{"compound": "ordered Cs₀.₅K₀.₅HI₂", "space_group": "I422", "method": "HSE", "calculated smallest valence-to-conduction band gap at the same k-point [eV]": 4.658}
{"compound": "M-yttrium tantalate", "system": "pressurized to 1.5 GPa", "method": "r²SCAN+SOC", "calculated smallest valence-to-conduction band gap at the same k-point [eV]": 4.809, "lab value": "YTaO4 (C2/c) at ambient pressure: band gap 5.0 eV (transmittance)"}
{"compound": "CsH₂N", "space_group": "P1", "method": "DD-RSH-CAM", "calculated smallest valence-to-conduction band gap at the same k-point [eV]": 5.121}
{"compound": "hexagonal perovskite Ba₅O₁₅Ta₄", "system": "-1.6% [1-100] uniaxial strain", "method": "r²SCAN50", "calculated smallest valence-to-conduction band gap at the same k-point [eV]": 7.958, "total energy per atom referenced to zero strain [meV per atom]": 2.670, "uniaxial stress (tension positive) [GPa]": -3.848}
{"compound": "Bi₂S₄Sr", "space_group": "R-3m", "method": "HSE", "calculated smallest valence-to-conduction band gap at the same k-point [eV]": 1.759}
{"compound": "HP3-silicon disulfide", "system": "-4.5% [001] uniaxial strain", "method": "HSEsol", "calculated smallest valence-to-conduction band gap at the same k-point [eV]": 4.251}
{"compound": "SrO (strontium oxide)", "space_group": "F-43m", "system": "at the lattice parameters of BaO", "method": "DD-r²SCANH", "calculated smallest valence-to-conduction band gap at the same k-point [eV]": 5.346, "lab value": "unstrained SrO (NaCl type, Fm-3m): smallest direct gap 5.79 eV (single crystal, 2 K, direct gap at X point)"}
{"compound": "ordered Zn₀.₂₅Cd₀.₇₅S₀.₅Te₀.₅", "space_group": "Cm", "method": "GGA-PBEsol", "calculated smallest valence-to-conduction band gap at the same k-point [eV]": 0.488}
{"compound": "AcAgOSe", "space_group": "P4/nmm", "method": "CAM-B3LYP", "calculated smallest valence-to-conduction band gap at the same k-point [eV]": 4.554}
{"compound": "Ag₂SiTe₃", "space_group": "Cmc2₁", "method": "HSE", "calculated smallest valence-to-conduction band gap at the same k-point [eV]": 1.327}
{"compound": "Hf3Si4C7", "space_group": "R3m", "system": "on the lattice of Ti3Si4C7", "method": "optB88-vdW", "calculated smallest valence-to-conduction band gap at the same k-point [eV]": 0.975}
{"compound": "Mg₂O₇SrTi₂", "space_group": "Imm2", "system": "pressurized to 12 GPa", "method": "MS1", "remark": "doubtful", "calculated smallest valence-to-conduction band gap at the same k-point [eV]": 2.816}
{"compound": "bromellite (beryllium oxide)", "system": "-1.5% [0001] uniaxial strain", "method": "B3PW91", "calculated smallest valence-to-conduction band gap at the same k-point [eV]": 9.895, "lab value": "unstrained BeO (wurtzite, P63mc): band gap 10.63 eV (77 K, direct)"}
{"compound": "Mg₂P₂Sr", "space_group": "P-3m1", "system": "uniaxial ε_[0001] = +2.4%, ε_⊥ = 0", "method": "N12-SX", "calculated smallest valence-to-conduction band gap at the same k-point [eV]": 2.971, "total energy per atom referenced to zero strain [meV per atom]": 4.324, "uniaxial stress (tension positive) [GPa]": 2.589}
{"compound": "CuInSTe", "space_group": "I2₁2₁2₁", "method": "evGW0@r²SCAN", "calculated smallest valence-to-conduction band gap at the same k-point [eV]": 0.417}
{"compound": "Mg3ZnO4", "space_group": "P3m1", "system": "+2% uniaxial strain along [0001]", "method": "HSE", "calculated smallest valence-to-conduction band gap at the same k-point [eV]": 3.663}
{"compound": "GeO₄Ti", "space_group": "I-4m2", "system": "biaxial ε_∥ = +1%, (001) plane", "method": "M06", "calculated smallest valence-to-conduction band gap at the same k-point [eV]": 4.776}
{"compound": "Mg2CdHg4Se7", "space_group": "R3m", "method": "r²SCAN+SOC", "remark": "doubtful: the gap is so narrow that the bands may be crossed or inverted", "calculated smallest valence-to-conduction band gap at the same k-point [eV]": 0.038}
{"compound": "ordered CaTiSn₀.₅Si₀.₅O₅", "space_group": "C2", "system": "biaxial ε_∥ = +1.5%, (010) plane", "method": "HSE", "calculated smallest valence-to-conduction band gap at the same k-point [eV]": 4.432, "total energy per atom referenced to zero strain [meV per atom]": 3.291, "direction-averaged in-plane stress σ_ip (positive for tension) [GPa]": 2.756}
{"compound": "ordered Sc₀.₅In₀.₂₅Al₀.₂₅N", "space_group": "P4mm", "system": "biaxial ε_∥ = +0.75%, (001) plane", "method": "SCAN", "calculated smallest valence-to-conduction band gap at the same k-point [eV]": 0.877}
{"compound": "chalcopyrite silver gallium selenide", "space_group": "I-42d", "method": "B3PW91", "calculated smallest valence-to-conduction band gap at the same k-point [eV]": 1.625, "lab value": "band gap 1.8 eV (chalcopyrite, 298 K)"}
{"compound": "CaO₂ (calcium peroxide)", "space_group": "Immm", "system": "pressurized to 2.5 GPa", "method": "HSE", "calculated smallest valence-to-conduction band gap at the same k-point [eV]": 4.625}
{"compound": "Cl₆KV", "space_group": "R-3", "method": "DD-PBE0", "calculated smallest valence-to-conduction band gap at the same k-point [eV]": 2.385}
{"compound": "LuScTe2BrCl", "space_group": "Pmm2", "method": "r²SCAN+D3(BJ)", "calculated smallest valence-to-conduction band gap at the same k-point [eV]": 1.153}